compound  space group  system  method  remark  result  experiment
KMgRhCl$_6$  P312, No. 149  -  evGW0@PBEsol  -  calculated bandgap 4.4 eV  -
Nb$_2$CoAl$_8$  P4/mmm, No. 123  -  HISS+SOC  -  calculated bandgap 0.0 eV  -
MnPd2Pt  P4/mmm  -  MACE-MPA-0 (machine-learned potential)  -  minimum optical phonon frequency ω$_{min}$ at the Γ point (imaginary modes negative) 111.3 cm-1  -
germanium disulfide  P4$_2$/nmc, No. 137  [100]–[001] shear strain: +2.4%  DD-RSH-CAM  -  calculated bandgap 2.8 eV  unstrained GeS2 (phase not stated): band gap 3.4 eV
Eu2PdCuP2  P-6m2  on the lattice of Ca2PdCuP2  DFT (r2SCAN)  -  average DOS within approximately ±0.2 eV of the Fermi level 1.729 states/eV per atom; spin polarization near the Fermi level 94.09 %; maximum spin magnetic moment on a single atom 6.756 Bohr magnetons  -
Mg$_2$AgInSe$_4$  I$\bar{4}$2m, No. 121  under 3 GPa  r²SCAN0  -  calculated minimum vertical band gap 3.283 eV  -
Ga$_4$AlN$_2$Sb$_3$  R3m, No. 160  -  PET-MAD-S 1.6 (machine-learned potential)  -  volume per atom 21 Å³/atom  -
MgTaN$_2$  R$\bar{3}$m, No. 166  -  BEEF-vdW  -  average DOS within approximately ±0.2 eV of the Fermi level 0.269 states/eV per atom; Fermi-surface average of v$_F$ 6.503 10⁵ m/s  -
K2PtSeS  C2/c  -  EV93  -  conduction-band effective mass 0.66 m0  -
Mg$_6$GeO$_8$  Fm$\bar{3}$m, No. 225  under biaxial strain of -4.5% in the (001) plane, other dimensions fixed  TASK  -  calculated minimum vertical band gap 7.003 eV  -
Li2H4O2BrI  Pmm2  -  DD-RSH-CAM  -  calculated minimum vertical band gap 6.491 eV  -
lanthanum niobate  P2/c, No. 13  -  DFT-PBEsol  -  volume per atom 13 Å³/atom  LaNbO4 (C2/c): volume 13.95 Å³/atom (diffraction)
Ba3Hf2SnO9  P-3m1  -  PET-OMAD-S (machine-learned potential)  without LO-TO splitting  highest phonon wavenumber at q = 0 (without LO–TO splitting) 774 cm-1  -
Li$_2$IrSb  F$\bar{4}$3m, No. 216  -  hybrid DFT (HSE06)  -  calculated bandgap 0.0 eV  -
ordered MgSi$_{0.5}$Ge$_{0.5}$Bi$_2$  I$\bar{4}$, No. 82  -  DFT-PBEsol  -  G$_{VRH}$ 12.57 GPa; E$_{Hill}$ 33.91 GPa; second-order elastic constant C$_{11}$ 51.63 GPa; second-order elastic constant C$_{12}$ 31.92 GPa; second-order elastic constant C$_{13}$ 31.97 GPa; second-order elastic constant C$_{33}$ 43.11 GPa  -
BaSr2CaSe4  P2/m  -  rev-vdW-DF2  -  bulk modulus K 43 GPa  -